Simulation summary

Formula  Space group  Functional  Remark  B_0 [GPa]  expt.
Pd6RhCr  P4/mmm, No. 123  DFT (PBEsol)  not the ground state; doubtful  201  -
ZnLiBN2  I-4m2, No. 119  r2SCAN meta-GGA  -  101  -
Zr2La2O7  C2/m, No. 12  DFT (PBEsol)  -  99  Zr2La2O7 (pyrochlore, Fd-3m): bulk modulus 171 GPa (298 K, value for fully dense material, ultrasonic pulse-echo)
C12H4F4Br2O2  P-1  r2SCAN+D3(BJ)  -  11  -
stillwellite-type PbBPO5  -  MACE-MPA-0 (machine-learned potential)  -  87  -
AlHf3  Pm-3n, No. 223  r2SCAN meta-GGA  -  112  -
MgCd5Se2Te4  P3m1  PET-OMat-S (machine-learned potential)  -  37  -
TaTiRuO6  P42nm, No. 102  PET-OMat-S (machine-learned potential)  -  210  -
Cu6MnTiSc4  P-3m1, No. 164  PET-OMat-S (machine-learned potential)  -  93  -
AlS  P-3m1  r2SCAN+D3(BJ)  -  34  -
Ti2Ru  P-3m1  MACE-MPA-0 (machine-learned potential)  -  173  -
Ga10Ni2NbTaTi2  I4/mmm, No. 139  SevenNet-l3i5 (machine-learned potential)  -  118  -
Cu3IrAg4  C2/m, No. 12  SevenNet-0 (machine-learned potential)  -  117  -
PtAgCu4Co2  Pmm2, No. 25  EAM (force field)  -  136  -
PbCdRb2  Cmcm, No. 63  PET-MAD-S 1.6 (machine-learned potential)  -  11  -
ScAsTe  P4/nmm, No. 129  r2SCAN meta-GGA  -  71  -
NiNbGe  P4/nmm, No. 129  MACE-MPA-0 (machine-learned potential)  -  180  -
PdNi2Co  P4/mmm, No. 123  DFT (PBEsol)  -  221  -
Ba4P2S  Fd-3m, No. 227  r2SCAN meta-GGA  -  30  -
AlGaIn4As6  Cm, No. 8  PET-MAD-S 1.6+D3(BJ) (machine-learned potential)  -  61  -
AlZnHf2  Pmmm, No. 47  DFT (PBEsol)  -  117  -
Co2Nb2SiGe  P-4m2, No. 115  MACE-MPA-0 (machine-learned potential)  -  197  -
ScLuO3  R3c, No. 161  HSE06 hybrid DFT  -  169  -
Sn3Si5  Pmm2  GFN1-xTB (tight binding)  -  75  -
fluorite NpO2  -  rVV10+U  doubtful  199  bulk modulus 200 GPa (fluorite, high-pressure X-ray diffraction)
Mg6TeSe5  C2/m, No. 12  r2SCAN meta-GGA  -  62  -
ZnTeSe4  P2/c, No. 13  PET-OMAD-S (machine-learned potential)  -  23  -
In4Hg3CdLa4Mg4  P-43m, No. 215  PET-OMat-S (machine-learned potential)  -  51  -
Fe2NbMg  Fm-3m, No. 225  DFT (PBEsol)  doubtful: the cell is unstable against strain in DFT  175  -
YSc4Pt5  P4/mmm  MACE-MPA-0 (machine-learned potential)  -  127  -
RhCu11  C2/m  GFN1-xTB (tight binding)  -  80  -
CoReTi4  Cmmm, No. 65  MACE-MPA-0 (machine-learned potential)  -  155  -